First-principles data

Calculations on orthorhombic ordered Ge<sub>0.75</sub>Si<sub>0.25</sub> (space group Imm2) with DFT (PBEsol) yield a volume per atom of 22.1 Å³ per atom.

With PET-OMAD-S (machine-learned potential), we obtain for MgSiO<sub>3</sub> post-perovskite (-2% biaxial strain in the (001) plane) a volume per atom of 7.9 Å³ per atom. Experiment gives unstrained MgSiO3 (Pbca) a volume of 10.42 Å³/atom (diffraction).

With HISS, we obtain for trigonal TaTi<sub>2</sub>SiC<sub>4</sub> (space group P3m1) (-1.5% biaxial strain in the (10-10) plane) a volume per atom of 12.2 Å³ per atom.

With MACE-MPA-0+D3(BJ) (machine-learned potential), we obtain for rhombohedral PbBi<sub>2</sub>HfO<sub>6</sub> (space group R3) a volume per atom of 15.7 Å³ per atom.